compound & space group & system & theory & computed band gap [eV] & experimental value \\
\hline
tetragonal Lu$_{2}$Ge$_{2}$O$_{7}$ & - & - & DFT (r2SCAN) & 4.41 & - \\
Sc2HfO5 & P-1 & - & hybrid DFT (HSE06) & 5.77 & - \\
cubic Bi$_{3}$Sb$_{5}$O$_{12}$ & I-43m & - & hybrid DFT (HSE06) & 3.78 & - \\
rhombohedral Lu$_{3}$ZnPO$_{3}$F$_{2}$ & R-3m & - & G0W0 with spin-orbit coupling & 2.29 & - \\
wurtzite NiO & - & - & hybrid DFT (HSE06) & 2.51 & NiO (rock salt, Fm-3m): band gap = 3.7 eV \\
tetragonal LiBaCuSnS$_{4}$ & I-4 & - & hybrid DFT (HSE06) & 2.30 & - \\
cubic PaCoSn & F-43m & - & hybrid DFT (HSE06) & 0.92 & - \\
hexagonal BN & P6$_{3}$mc & start: r²SCAN & GW (G0W0 from r2SCAN) & 7.76 & BN (adamantine): band gap = 6.5 eV (300 K) \\
Sc2HgB3 & P-3m1 & - & r2SCAN+rVV10 & 0.00 & - \\
hexagonal YCl$_{3}$ & P6$_{3}$/mmc & - & hybrid DFT (HSE06) & 4.71 & - \\
monoclinic CoSeO3·H2O & P2_1/c, no. 14 & - & r2SCAN+U+rVV10 & 3.51 & - \\
tetragonal PtTiS$_{4}$ & P4$_{1}$22 & - & hybrid DFT (HSE06) & 1.37 & - \\
rhombohedral KAcTe$_{2}$ & R-3m & - & r2SCANh & 2.73 & - \\
orthorhombic MgInO(PO$_{4}$) & Pnma & - & r2SCAN+rVV10 & 3.95 & - \\
CrTa2O8 & Pnma & - & hybrid DFT (HSE06) & 2.77 & - \\
monoclinic IrSi$_{3}$As$_{3}$ & Cm & - & hybrid DFT (HSE06) & 1.60 & band gap = 1.2 eV (powder, diffuse reflectance) \\